Calculated properties

[DFT (LDA)] rutile TiO2 (P42/mnm), (110) surface, 9.7 Å film: electron affinity χ = 6.28 eV; vs experiment: TiO2 (rutile, P42/mnm): electron affinity 4 eV (single crystal, vacuum-reduced n-type, derived using Au work function 4.9 eV, Au Schottky barrier height)
[PBE+D3(BJ)] YTe3 (Cmcm), freestanding sheet, 1 monolayer: electron work function = 4.74 eV
[DFT-PBE] MgZnO2 (P3m1), (11-20) surface plane, thickness t = 8.2 Å: specific surface energy = 1.11 J m⁻²
[DFT-PBEsol] NiFePdCo (P31m): theoretical band gap = 0.00 eV
[PW91] InGaAsSb (R3m), (11-20) surface plane, thickness t = 6.6 Å: electron affinity χ = 4.47 eV
[DFT-PBE] GeSi3 (P3m1), neutral Si vacancy (V_Si) (site 4 of 9), 48-atom host supercell: theoretical HOMO-LUMO energy gap ΔE_HL = 0.000 eV
[MACE-MPA-0 (machine-learned potential)] ScInO3 (Pna2_1): V/N = 12.2 Å³ per atom
[DFT-PBEsol] RuS2 (Pnnm), (100) surface, 11.3 Å film: mean NN distance = 2.219 Å, film thickness t from the outermost nuclear positions = 10.67 Å, shortest interatomic distance = 2.105 Å
[PBEsol+D3] wurtzite MgTe (P6_3mc), (10-10) surface plane, thickness t = 7.9 Å: theoretical E_g^dir = 2.502 eV; vs experiment: bulk MgTe (β, wurtzite, P63mc): band gap 3.49 eV (direct)
[DFT-r2SCAN] wurtzite InP (P63mc): V/N = 25.8 Å³ per atom; vs experiment: InP (F-43m): volume 25.41 Å³/atom (diffraction)
[rev-vdW-DF2] ScGeSbTe4 (R3m), freestanding sheet, 1 monolayer: mean NN distance = 2.929 Å, thickness excluding van der Waals radii = 10.63 Å, a = 4.187 Å
[DFT-r2SCAN] Zr6AlSn (Pm-3), neutral Sn vacancy (V_Sn), 32-atom host supercell: average outward displacement of the defect's nearest neighbors = -0.009 Å, largest displacement of a host atom = 0.019 Å
[PET-MAD-S 1.6 (machine-learned potential)] NbW3 (Cmmm): bulk modulus = 199 GPa
[PBE+D3(BJ)] TaSnSe4 (P2/m), neutral Se vacancy (V_Se) (next to 1 Sn and 2 Ta), pure-element reservoirs, 24-atom supercell: energy of formation = 1.76 eV
[HSE06@PBE] zinc-blende CdSe, (110) surface plane, thickness t = 4.3 Å: theoretical E_g^dir = 2.705 eV; vs experiment: bulk CdSe (sphalerite, F-43m): band gap 1.7 eV (300 K, direct)
[DFT-r2SCAN] Sn2SeTe (R-3m), (11-20) surface plane, thickness t = 8.7 Å: electron affinity χ = 3.82 eV
[r²SCAN+D3(BJ)] 1T-SnSSe, freestanding sheet, 4-layer (remark: doubtful): electron affinity χ = 5.91 eV
[RPBE] NaBi, (110) slab, slab thickness ca. 12 Å, Miller indices {100} referred to the underlying cubic lattice (remark: doubtful): DOS within ~0.2 eV of E_F = 0.615 states/eV per atom
[DFT-PBE] SrCd2Sb2 (P-3m1), (11-20) surface plane, thickness t = 4.8 Å: electron affinity χ = 3.17 eV
[DFT-PBEsol] LaFeSi (P4/nmm): DOS within ~0.4 eV of E_F = 0.869 states/eV per atom
[DFT (LDA)] PtTe (R-3m): DOS within ~0.2 eV of E_F = 0.484 states/eV per atom, average v_F = 8.170 10⁵ m/s
[DFT-PBEsol] AlB3P2Sb2 (Cmm2), neutral Al vacancy (V_Al), 32-atom host supercell: DOS within ~0.4 eV of E_F = 0.166 states/eV per atom
[DFT-r2SCAN] YSc4GaN6 (C2): formation energy = -1.74 eV atom⁻¹
[LAK] TlTaS3 (Pnma), (010) surface plane, thickness t = 5.3 Å: ionization energy = 6.59 eV
[DFT-r2SCAN] AgCuNiSn (Pmn2_1), (100) surface plane, thickness t = 6.7 Å: electron work function = 4.66 eV
[DFT-r2SCAN] AgPtNi2Cd3Sn3 (Pm): DOS within ~0.4 eV of E_F = 0.291 states/eV per atom, E_mix (ref. Pt2Ni2Cd3Sn3 and Ag2Ni2Cd3Sn3, both Pm) = 4.626 meV/atom
[DFT-PBE] BaCO3 (Pnma), (001) surface, 17.7 Å film (remark: doubtful: it includes the strain energy of another functional's geometry): specific surface energy = 0.48 J m⁻²
[DFT-PBEsol] SiO2 (I4_1/amd), (100) surface plane, thickness t = 7.1 Å: electron affinity χ = 2.93 eV; vs experiment: SiO2 (amorphous): electron affinity 0.9 eV (300 K, approximate)
[PET-MAD-S 1.6 (machine-learned potential)] GaSe, freestanding sheet: mean 2D Young's modulus = 73.23 N/m
[DFT-PBE] rock-salt ScN, (110) surface plane, thickness t = 16.0 Å: electron affinity χ = 3.22 eV
[DFT-PBE] ScNbCo2Sb2 (R3m), (11-20) surface plane, thickness t = 4.2 Å: theoretical E_g^dir = 0.260 eV
[DFT (LDA)] LaYSe2 (P4/mmm): ρ = 6.461 g/cc, mean NN distance = 2.914 Å, average bond length from La to its 6 closest atoms = 2.916 Å, average bond length from Y to its 6 closest atoms = 2.916 Å